Simulation summary

We ran DFT (LDA) on tetragonal NiRh2MgC in P4/mmm (biaxially strained by -1.6% in the (110) plane) and found that its volume is 11.8 Å³/atom.

We ran LAK on cubic Ag2Sb in Fm-3m (keeping the Rh2Sb lattice) and found that its density of states within about 0.2 eV of the Fermi level is 0.308 states/eV per atom and its mean Fermi velocity is 11.08 10⁵ m/s.

When orthorhombic AuPd4 in Immm (biaxially strained by +1.5% in the (010) plane) is calculated with DFT-r2SCAN, the lowest optical phonon at the zone centre (negative if imaginary) is 64.25 cm⁻¹.

When orthorhombic AlIn4PAs4 in Imm2 is calculated with r2SCAN+rVV10, the formation energy is -0.40 eV/atom.

When orthorhombic SbF3 in Ama2 is calculated with B3PW91, the computed band gap is 6.02 eV. As measured, it has an optical gap of 4.3 eV (UV-vis-NIR absorption edge).

When monoclinic BiAsTe2S in P2/m (keeping the BiSbTe2S lattice) is calculated with MS1, the computed band gap is 0.35 eV.

We ran SCAN+rVV10 on Sc4AsP2Bi in P2/m and found that its formation energy is -1.40 eV/atom.

When LaAgZnAs2 in P3m1 is calculated with DFT-r2SCAN, the volume is 22.8 Å³/atom.

When hexagonal ordered Si0.5Sn0.5 in P-6m2 (biaxially strained by +1% in the (0001) plane) is calculated with DFT-PBEsol, the volume is 27.3 Å³/atom.

We ran DFT-PBEsol on hexagonal SnCoZn2 in P6_3/mmc and found that its computed band gap is 0.00 eV.

We ran DFT-HSE06 on tetragonal MnSr2O2F2 in I4/mmm (remark: not the ground state; doubtful: the run may have ended in a false, metastable or unconverged electronic or spin state) and found that its lowest optical phonon at the zone centre (negative if imaginary) is 120.5 cm⁻¹.

When In2Al4N3As3 in P3m1 is calculated with PET-MAD-S 1.6 (machine-learned potential), the formation energy is -0.41 eV/atom.